First-principles data

Formula	Symmetry	System	lab value	Method	Result
NbZrMo2Si8	Amm2	-	-	r2SCAN	mass per unit volume 5.586 g/cm3; mean NN distance 2.521 angstrom; lattice parameter along the a axis 7.703 angstrom; unit-cell parameter b 3.452 angstrom; lattice constant c 13.43 angstrom; mean Mo-site bond distance (CN = 10) 2.639 angstrom
rhombohedral ordered Ge$_{0.75}$Si$_{0.25}$	R3m	(0001)-plane biaxial strain: -2.25%, cell clamped out of plane	-	PBE0@PBE	calculated VBM–CBM gap 1.4 eV
wurtzite GaN	P63mc	+2% uniaxial strain along [0001]	unstrained GaN (P63mc): volume = 11.52 Å³/atom (diffraction)	GFN1-xTB (tight binding)	average volume per atom 13 Å³/atom
tetragonal InGa$_{2}$Bi$_{3}$	I-4m2	biaxially strained by +1% in the (001) plane	-	PBE	lattice parameter along the a axis 4.698 angstrom; lattice constant c 19.59 angstrom; mass per unit volume 6.766 g/cm3; mean NN distance 2.841 angstrom; minimum distance from In to its nearest neighbors 2.944 angstrom; longest center-to-vertex distance in the In coordination polyhedron 2.944 angstrom
hexagonal NbSiC$_{2}$	P6$_{3}$mc	-	-	TPSS	DOS within ~0.2 eV of E$_{F}$ 0.404 states/eV per atom
tetragonal vanadium disilicide	I4/mmm	constrained to the MoSi$_{2}$ lattice	unstrained VSi2 (P6222): band gap = 0 eV (a metal, no gap)	PBEsol	calculated VBM–CBM gap 0.0 eV
trigonal ordered Mo$_{0.5}$W$_{0.5}$S$_{1.5}$Se$_{0.5}$	P3m1	-	-	vdW-DF-C09	calculated VBM–CBM gap 0.6 eV
hexagonal LaNi$_{4}$Au	P-6m2	constrained to the LaNi$_{4}$Cu lattice	-	optB88-vdW	DOS within ~0.2 eV of E$_{F}$ 0.900 states/eV per atom; spin polarization ratio near the Fermi energy -36.35 %; largest local magnetic moment (spin contribution) 0.236 μ_B